Simulation summary

Calculations on In₄Ti₇ (space group R-3m) (-0.5% [0001] uniaxial strain) with BEEF-vdW (remark: doubtful) yield a largest spin moment on one atom of 0.473 μB.

With HSE06, we obtain for OsSrF₆ (space group R-3) (lattice fixed to that of BaOsF₆) a largest spin moment on one atom of 1.251 μB.

With HSE06, we obtain for FeTlCl₆ (space group R-3) (spiral magnetic structure, 120° turn angle) a largest spin moment on one atom of 4.071 μB and an energy relative to the parallel start of -8.521 meV per Fe atom.

Calculations on RhPbF₆ (space group R-3m) with HSE06 yield a largest spin moment on one atom of 0.749 μB.

Calculations on La2MnZnAs2S2 (space group P-4m2) (+0.5% biaxial strain in the (100) plane) with HSE06 yield a largest spin moment on one atom of 4.241 μB.

Calculations on CoAs₂O₆ (space group P-31m) with LAK yield a largest spin moment on one atom of 2.755 μB. In the lab, it shows an ordered moment of 2.66 μB (for Co, low-temperature neutron powder diffraction).

With LDA, we obtain for OsHBr₂Cl₄ (space group C2/m) (-3% biaxial strain in (100), no Poisson relaxation) a largest spin moment on one atom of 1.608 μB.

With HSE06, we obtain for VNi₂AgS₄ (space group P-42m) a largest spin moment on one atom of 0.920 μB.

With r²SCAN, we obtain for GdCsSe₂ (space group P6₃/mmc) (lattice fixed to that of CsGdS₂) a largest spin moment on one atom of 6.772 μB.

Calculations on CrAg₃H₆ (space group C2/m) with PBEsol yield a largest spin moment on one atom of 2.766 μB.

Calculations on Ni₂NpGe₂ (space group P4/mmm) (+1.5% [001] uniaxial strain) with HSE12 yield a largest spin moment on one atom of 3.157 μB.

With HSE06, we obtain for FePS₄ (space group C2/m) (remark: doubtful: the run may have ended in a false, metastable or unconverged electronic or spin state) a largest spin moment on one atom of 1.166 μB.

With r2SCAN+SOC, we obtain for CoGaF₆ (space group R-3) (-1.5% [0001] uniaxial strain) a largest spin moment on one atom of 3.246 μB and a largest orbital moment on one atom, in size of 0.196 μB.

Calculations on RuTl₂Cl₂Br₄ (space group C2/m) with HSE06 yield a largest spin moment on one atom of 1.624 μB.

Calculations on CuPbF₄ (space group C2/m) with LAK yield a largest spin moment on one atom of 0.763 μB.

With r²SCAN, we obtain for In₂AgCo₂Pd₃ (space group R3m) a largest spin moment on one atom of 2.155 μB.